Calculated properties

TiTa4C4As (P63/mmc) by r2SCAN → bulk modulus B_0 276 GPa
orthorhombic GaTi4N2 (#63) by r2SCAN → magnetic moment 0.00 μ_B/atom
tetragonal Al5NiSi2P8 (#119), double counting: fixed, bands: pbesol, kelvin: 600 by PBEsol+DMFT at 600 K with a fixed double counting → relative DMFT spectral weight of the magnetic ions at the poorer gap edge (taken as 0 for no gap or a gap set by a wide band) 0.00 %
monoclinic Ni2Co3Fe5(001) surface (#10) by r2SCAN → WF 4.78 eV
rhombohedral Sb2TeSe2 (#160) by r2SCAN+rVV10 → bulk modulus B_0 34 GPa
CoPdGe (Cmcm) by r2SCAN → maximum magnetic moment on an individual atom 1.64 Bohr magnetons, net magnetization 0.00 T, unsigned degree of spin polarisation at E_F 0.00 %, ferromagnetic stabilization energy relative to the lowest competing magnetic order -59.9 meV per magnetic atom
cubic InCuLa2(111) surface (#225) by PBEsol → WF 2.89 eV
LaAg5In2 (Pm) by r2SCAN → atomic volume 21.3 Å³/atom
rhombohedral Sb2Po2Se (#166) by rev-vdW-DF2 → mass per unit volume 7.59 g/cc, signed distance to the hull of all other phases (positive above) -10 meV atom⁻¹, DOS at E_F 0.00 per eV per atom
triclinic LaCu3O5C (#2) by r2SCAN+rVV10 → magnetic moment 0.00 μ_B/atom
rhombohedral UAgSmO5 (#160) by r2SCAN → atomic volume 15.7 Å³/atom
triclinic C16TeS2 (#2) by r2SCAN+rVV10 → atomic volume 12.8 Å³/atom
rhombohedral Fe4MnNb2Zr (#160) by r2SCAN → elastic shear modulus 82 GPa, Young's modulus (Y) 207 GPa
Th2TiNbSb2 (Immm) by r2SCAN → maximum magnetic moment on an individual atom 0.43 Bohr magnetons, net magnetization 0.02 T, unsigned degree of spin polarisation at E_F 4 %
monoclinic BiAlK (#12) by r2SCAN → formation energy from the elements -0.30 eV atom⁻¹
rhombohedral TlSbO3 (#148) by r2SCAN → atomic volume 18.3 Å³/atom [measured: TlSbO3 (P6322): volume = 17.40 Å³/atom (diffraction)]
monoclinic TiCa2Se4 (#4) by r2SCAN → theoretical minimum direct band gap 1.95 eV
Nb2VS4 (Pnnm) by r2SCAN → elastic shear modulus 77 GPa, Young's modulus (Y) 184 GPa
cubic RuFeMgSi (#216) by r2SCAN → bulk modulus B_0 160 GPa
hexagonal NiLa3BSe7 (#173) by r2SCAN → mass per unit volume 5.92 g/cc, signed distance to the hull of all other phases (positive above) 29 meV atom⁻¹, cohesive energy (E_coh) 4.92 eV atom⁻¹
triclinic CaGeO4 (#2) by r2SCAN → mass per unit volume 3.28 g/cc, signed distance to the hull of all other phases (positive above) 82 meV atom⁻¹, cohesive energy (E_coh) 4.92 eV atom⁻¹
Y4B3 (I4/mmm) by r2SCAN → atomic volume 21.4 Å³/atom
monoclinic Sn3Cu2SiN4 (#4) by r2SCAN+rVV10 → atomic volume 18.1 Å³/atom
SnWO3 (Cmcm) by r2SCAN+rVV10 → magnetic moment 0.00 μ_B/atom